Computed values

Task: estimate the DFT (PBE) result for Ta2PdSe6 (C2/m).
Answer: volume 25.8 Å³/atom

Task: estimate the DFT (r2SCAN) result for AlMg2AgS4 (Pmn21).
Answer: volume 22.0 Å³/atom

Q: What does DFT (r2SCAN) give for In2Mg2BaN4 (P-3m1)?
A: The volume is 15.4 Å³/atom.

Task: estimate the hybrid DFT (HSE06) result for Hg2TeI2 (Cc).
Answer: volume 41.2 Å³/atom

Q: What does DFT (r2SCAN) give for AcSI (R-3m)?
A: The volume is 39.9 Å³/atom.

Experimentally, NbCu2KSe4 (Ama2) has a volume of 25.42 Å³/atom (diffraction).
Q: What does r2SCAN+rVV10 give for NbCu2KSe4 (Ama2)?
A: The volume is 25.3 Å³/atom.

Task: estimate the r2SCAN+rVV10 result for I2O5 (P21/c).
Answer: volume 15.0 Å³/atom

Task: estimate the DFT (r2SCAN) result for CaLu2H6 (I4/mmm).
Answer: volume 11.1 Å³/atom